Simulation summary

At the PBE level, hexagonal AuZn [P6_3/mmc, #194] shows a volume of 19.2 Å³ per atom. As measured, AuZn (Pm-3m) has a volume of 15.48 Å³/atom (diffraction). At the PBEsol level, orthorhombic Pd3Co3Si2 [Pmmm, #47] shows a density of 9.400 g/cm³, a mean distance to the nearest neighbour of 2.520 Å, a lattice constant a of 3.624 Å, a lattice constant b of 3.654 Å, a lattice constant c of 7.368 Å and a mean distance from the Co site to its 12 nearest neighbours of 2.568 Å. According to PET-OMat-S (machine-learned potential), orthorhombic HfTiFe2H2 [Amm2, #38] (+0.8% biaxial strain in the (001) plane) has a volume of 10.4 Å³ per atom. According to AM05, gamma′-Ni3Al [Pm-3m, #221] (remark: doubtful: the smearing may have much effect on the result) has a density of states within about 0.2 eV of the Fermi level of 1.147 states/eV per atom, a mean Fermi velocity of 2.090 10⁵ m/s and a largest spin moment on one atom of 0.001 μB. In the lab, it shows an ordered moment of 0.075 μB (cubic Cu3Au type (L1_2), for Ni, magnetisation). At the PBE level, T′-La2PdO4 [I4/mmm, #139] (at 2 GPa) (remark: doubtful) shows a density of states within about 0.2 eV of the Fermi level of 0.346 states/eV per atom. According to PBEsol, rhombohedral RuCo3 [R-3m, #166] has a density of states within about 0.2 eV of the Fermi level of 1.362 states/eV per atom, a mean Fermi velocity of 3.019 10⁵ m/s, a spin polarisation near the Fermi level of -34.48 % and a largest spin moment on one atom of 1.624 μB. At the LDA level, SiSn [P3m1] (-1.5% biaxial strain in the (0001) plane) shows a theoretical smallest direct gap of 0.651 eV. At the r2SCAN level, tetragonal LiH2N [P4_2/ncm, #138] shows a hole mass (harmonic mean over directions) of 1.572 m_e. According to PBE, tetragonal SiZrTa2O8 [P-4m2, #115] has a formation energy of -2.46 eV per atom. At the HSE06@PBE level, MgCdS2 [R-3m] (at 12 GPa) shows a theoretical band gap of 2.52 eV. According to LDA, double perovskite Ca2TiSiO6 (+4.5% biaxial strain in the (001) plane) has a mean electron effective mass of 1.08 electron masses. At the rVV10 level, orthorhombic Sn2BiBr [Amm2, #38] (at 1.5 GPa) shows a lattice constant a of 3.597 Å, a lattice constant b of 5.243 Å, a lattice constant c of 13.04 Å, a density of 7.110 g/cm³, a mean distance to the nearest neighbour of 3.133 Å and a mean distance from the Bi site to its first shell of neighbours of 3.049 Å. At the PBEsol level, cubic RbAu [Pm-3m, #221] (-4.5% biaxial strain in the (001) plane) shows a volume of 31.2 Å³ per atom. When unstrained RbAu (Pm-3m) is measured, the volume is 34.64 Å³/atom (diffraction). At the PBE0 level, monoclinic InCu7O4 [P2/m, #10] shows a theoretical band gap of 1.61 eV. At the SevenNet-0 (machine-learned potential) level, orthorhombic BaPbHf2O6 [Amm2, #38] shows a bulk modulus of 144 GPa. At the BLYP level, TaW2MoC4 [Amm2] (on the lattice of TaW2MoN4) shows a theoretical band gap of 0.00 eV. According to PBEsol, cubic BaBiO3 [Fm-3m, #225] has a formation energy of -1.89 eV per atom. At the PBEsol level, rhombohedral InGaAl2P4 [R3m, #160] (-2% biaxial strain in the (0001) plane) shows an energy relative to the unstrained cell of 9.560 meV/atom and a mean in-plane stress, positive in tension of -3.646 GPa. At the revPBE+D3(BJ) level, paraelectric CsH2PO4 (+1.5% biaxial strain in the (001) plane) shows a mean electron effective mass of 0.48 electron masses. According to PBEsol, AlN (+1.5% uniaxial strain along [11-20]) has a volume of 10.5 Å³ per atom. As measured, unstrained AlN (P63mc) has a volume of 10.43 Å³/atom (diffraction). At the r2SCAN level, AlB2-type TiB2 [P6/mmm, #191] (at 16 GPa) shows a lowest optical phonon at the zone centre (negative if imaginary) of 560.3 cm⁻¹. At the PET-OMat-S (machine-learned potential) level, In2GaAl3N6 [Cm] (-1.5% biaxial strain in the (001) plane) shows an energy relative to the unstrained cell of 5.541 meV/atom and a mean in-plane stress, positive in tension of -4.788 GPa. According to PBE, orthorhombic InAlAsP [Pmm2, #25] (on the lattice of InGaAsP) has a mean distance to the nearest neighbour of 2.483 Å and a mean distance from the Al site to its 4 nearest neighbours of 2.460 Å. At the PBE level, monoclinic AgCrWS4 [P2/m, #10] shows a theoretical band gap of 0.00 eV. At the optB88-vdW level, cubic HfAuAl [F-43m, #216] shows a formation energy of -0.56 eV per atom. At the LDA level, SnPbSi [Cm] shows a formation energy of 0.19 eV per atom. At the MACE-MPA-0 (machine-learned potential) level, ScInO3 [R32] shows a lowest optical phonon at the zone centre (negative if imaginary) of 147.2 cm⁻¹. At the PBEsol level, tetragonal YTaO4 [P-4m2, #115] shows a volume of 11.2 Å³ per atom. Measurements on YTaO4 (P2/c) find a volume of 12.22 Å³/atom (diffraction). According to LDA, orthorhombic Ta2O5 [Pmmn, #59] has a formation energy of -3.16 eV per atom. Measurements on Ta2O5 (phase not stated) find a formation enthalpy of -489 kcal/mol, or -3.029 eV/atom (298 K). At the PBEsol level, wurtzite CdS shows an elastic constant C33 of 95.45 GPa, an elastic constant C44 of 15.03 GPa, a Poisson's ratio (Hill average) of 0.371, a longitudinal speed of sound in a polycrystal of 4.186 km/s, a transverse speed of sound in a polycrystal of 1.893 km/s and an elastic Debye temperature of 217.9 K. In experiments on it, the C33 is 93.6 GPa, the C44 is 15 GPa (greenockite, 298 K), the Poisson's ratio is 0.38, the longitudinal speed of sound is 4.5 km/s (300 K), the transverse speed of sound is 1.8 km/s (300 K) and the Debye temperature is 215 K (from elastic constants, low-temperature limit, T = 0). At the PBE level, monoclinic HfSn2N4 [Pm, #6] (remark: doubtful) shows a hole mass (harmonic mean over directions) of 1.502 m_e. At the PBE level, cubic La3InN [Pm-3m, #221] (on the lattice of Gd3InN) shows a density of states within about 0.2 eV of the Fermi level of 0.478 states/eV per atom.